First-principles data

Calculations on SrMg6In2 (P4/mmm) with HSE06 yield a density of states within about 0.2 eV of the Fermi level of 0.345 states/eV per atom.
With PBEsol, we obtain for orthorhombic intermetallic MnNi₅ (Cmmm) a density of states within about 0.2 eV of the Fermi level of 1.176 states/eV per atom, a spin polarisation near the Fermi level of -18.63 %, a shear modulus (Hill average) of 105.8 GPa, a Young's modulus (Hill average) of 271.5 GPa, a largest spin moment on one atom of 3.037 μB and a Poisson's ratio (Hill average) of 0.284.
Calculations on tetragonal intermetallic TiRu₂RhAl₂ (P4mm) with r²SCAN yield a density of states within about 0.2 eV of the Fermi level of 0.312 states/eV per atom, a Drude plasma energy (mean over directions) of 4.620 eV, a Drude plasma energy (in the basal plane) of 4.660 eV, a Drude plasma energy (along c) of 4.540 eV, a resistivity times mean free path, ρλ (mean over directions) of 14.57 10⁻¹⁶ Ω m² and a resistivity times mean free path, ρλ (in the basal plane) of 15.20 10⁻¹⁶ Ω m².
With PBEsol+SOC, we obtain for Ti2NiAg (Fm-3m) a density of states within about 0.2 eV of the Fermi level of 1.726 states/eV per atom.
With PBEsol, we obtain for trigonal zirconium niobium aluminum carbide ZrNbAlC (P3̄m1) a density of states within about 0.2 eV of the Fermi level of 0.333 states/eV per atom, a shear modulus (Hill average) of 109.5 GPa, a Young's modulus (Hill average) of 265.7 GPa, an energy relative to the P63mc structure of 23.74 meV/atom, a Poisson's ratio (Hill average) of 0.213 and a longitudinal speed of sound in a polycrystal of 7.118 km/s.
With vdW-DF-cx, we obtain for orthorhombic La₃PAs₂ (Immm) a density of states within about 0.2 eV of the Fermi level of 0.097 states/eV per atom.
Calculations on orthorhombic intermetallic Ca₂Pd₃ (Immm) with optB88-vdW yield a density of states within about 0.2 eV of the Fermi level of 0.351 states/eV per atom.
Calculations on rhombohedral zirconium titanium vanadium nitride ZrTi₂VN₄ (R3m) with HSE06 yield a density of states within about 0.2 eV of the Fermi level of 0.386 states/eV per atom.
Calculations on HgAl2PbCl4 (C2/m) (on the lattice of HgIn2PbCl4) with r²SCAN yield a density of states within about 0.2 eV of the Fermi level of 0.156 states/eV per atom.
With PBEsol+SOC, we obtain for hexagonal iridium oxide IrO₃ (P6₃22) a density of states within about 0.2 eV of the Fermi level of 0.629 states/eV per atom.
Calculations on TaNb3V2C3 (P3m1) with OFR2 yield a density of states within about 0.2 eV of the Fermi level of 0.430 states/eV per atom.
Calculations on tetragonal NbSiP (P4/nmm) (under +4.5% shear between [001] and [110]) with HSE06 yield a density of states within about 0.2 eV of the Fermi level of 0.147 states/eV per atom, an energy relative to the unstrained cell of 5.073 meV/atom and a shear stress of 3.217 GPa.
Calculations on delta-Sb₂Te (+1% (0001) biaxial strain) with HSE06+D3(BJ) yield a density of states within about 0.2 eV of the Fermi level of 0.063 states/eV per atom, an energy relative to the unstrained cell of 1.613 meV/atom and a mean in-plane stress, positive in tension of 0.900 GPa.
Calculations on Sn2Si2CGe3 (Amm2) (at 6 GPa) with SCAN yield a density of states within about 0.2 eV of the Fermi level of 0.114 states/eV per atom.
Calculations on tetragonal intermetallic W₂Ru (P4/mmm) with PBEsol yield a density of states within about 0.2 eV of the Fermi level of 1.129 states/eV per atom, a Drude plasma energy (mean over directions) of 5.362 eV, a Drude plasma energy (in the basal plane) of 5.353 eV, a Drude plasma energy (along c) of 5.380 eV, a resistivity times mean free path, ρλ (mean over directions) of 7.289 10⁻¹⁶ Ω m² and a resistivity times mean free path, ρλ (in the basal plane) of 6.870 10⁻¹⁶ Ω m².
With r²SCAN, we obtain for rhombohedral intermetallic YZr₂ (R3̄m) a density of states within about 0.2 eV of the Fermi level of 1.289 states/eV per atom, a mean Fermi velocity of 2.618 10⁵ m/s, a Drude plasma energy (mean over directions) of 3.424 eV, a Drude plasma energy (in the basal plane) of 3.480 eV, a resistivity times mean free path, ρλ (mean over directions) of 13.36 10⁻¹⁶ Ω m² and a resistivity times mean free path, ρλ (in the basal plane) of 13.01 10⁻¹⁶ Ω m².
Calculations on B19 TiPt (Pmma) (+4.5% uniaxial strain along [001]) with vdW-DF3-opt1 yield a density of states within about 0.2 eV of the Fermi level of 0.981 states/eV per atom, a mean Fermi velocity of 3.373 10⁵ m/s, an energy relative to the unstrained cell of 22.19 meV/atom and a uniaxial stress, positive in tension of 9.883 GPa.
With SCAN, we obtain for orthorhombic Sn₂GeSi (Pmm2) a density of states within about 0.2 eV of the Fermi level of 0.046 states/eV per atom.
Calculations on TiNbWRu (Pmmm) with HSE06 yield a density of states within about 0.2 eV of the Fermi level of 0.462 states/eV per atom and a mean Fermi velocity of 5.772 10⁵ m/s.
Calculations on Ni2In-type MnCoGe (uniaxial [112̄0] strain of -3%) with r²SCAN yield a density of states within about 0.2 eV of the Fermi level of 0.412 states/eV per atom, a spin polarisation near the Fermi level of -4.76 %, a largest spin moment on one atom of 3.634 μB, an energy relative to the unstrained cell of 7.824 meV/atom and a uniaxial stress, positive in tension of -6.459 GPa. In the lab, MnCoGe (hexagonal Ni2In-type, P63/mmc) shows an ordered moment of 2.4 μB (for Mn, NMR).
With r²SCAN, we obtain for cubic In₄SbP₃ (Pm3̄m) (constrained to the In₄SbAs₃ lattice) a density of states within about 0.2 eV of the Fermi level of 0.605 states/eV per atom.
Calculations on trigonal molybdenum silicide Mo₂Si (P3̄m1) with PBEsol yield a density of states within about 0.2 eV of the Fermi level of 0.649 states/eV per atom, a mean Fermi velocity of 5.578 10⁵ m/s, a Drude plasma energy (mean over directions) of 6.728 eV, a Drude plasma energy (in the basal plane) of 6.193 eV, a Drude plasma energy (along c) of 7.686 eV and a resistivity times mean free path, ρλ (mean over directions) of 7.185 10⁻¹⁶ Ω m².
With LDA, we obtain for orthorhombic Y₂AsSe (Pmmn) (constrained to the La₂AsSe lattice) a density of states within about 0.2 eV of the Fermi level of 0.354 states/eV per atom.
With TASK, we obtain for hexagonal Hf₄InC₂Se (P6̄m2) a density of states within about 0.2 eV of the Fermi level of 0.155 states/eV per atom.
Calculations on rhombohedral intermetallic Au₅Sn (R32) (+1.5% [0001] uniaxial strain, lateral dimensions fixed) with HSE06 yield a density of states within about 0.2 eV of the Fermi level of 0.209 states/eV per atom, an energy relative to the unstrained cell of 2.167 meV/atom and a uniaxial stress, positive in tension of 2.515 GPa.
Calculations on cubic intermetallic Nb₆MoPt (Pm3̄) with BLYP yield a density of states within about 0.2 eV of the Fermi level of 1.118 states/eV per atom.
Calculations on Er2BiTe (R-3m) with MS-PBEl yield a density of states within about 0.2 eV of the Fermi level of 2.906 states/eV per atom, a mean Fermi velocity of 0.568 10⁵ m/s, a spin polarisation near the Fermi level of -94.82 % and a largest spin moment on one atom of 2.548 μB.
Calculations on tetragonal intermetallic Ti₃In (I4/mmm) with PBEsol yield a density of states within about 0.2 eV of the Fermi level of 0.955 states/eV per atom and a mean Fermi velocity of 2.397 10⁵ m/s.
Calculations on tetragonal intermetallic ZrTiZn (P4/nmm) (constrained to the ZrTiCu lattice) with r²SCAN yield a density of states within about 0.2 eV of the Fermi level of 0.997 states/eV per atom, a Drude plasma energy (mean over directions) of 3.870 eV, a Drude plasma energy (in the basal plane) of 4.316 eV, a Drude plasma energy (along c) of 2.772 eV, a resistivity times mean free path, ρλ (mean over directions) of 10.84 10⁻¹⁶ Ω m² and a resistivity times mean free path, ρλ (in the basal plane) of 8.813 10⁻¹⁶ Ω m².
With HSEsol+SOC, we obtain for hexagonal vanadium rhodium carbide V₂RhC (P6₃/mmc) a density of states within about 0.2 eV of the Fermi level of 0.513 states/eV per atom.
With LDA, we obtain for tetragonal intermetallic V₂NiPd₅ (I4/mmm) a density of states within about 0.2 eV of the Fermi level of 1.196 states/eV per atom, a spin polarisation near the Fermi level of 92.04 % and a largest spin moment on one atom of 1.185 μB.
Calculations on orthorhombic intermetallic PtRh₃ (Pmm2) (constrained to the PtAu₃ lattice) with BEEF-vdW yield a density of states within about 0.2 eV of the Fermi level of 2.798 states/eV per atom and a mean Fermi velocity of 2.149 10⁵ m/s.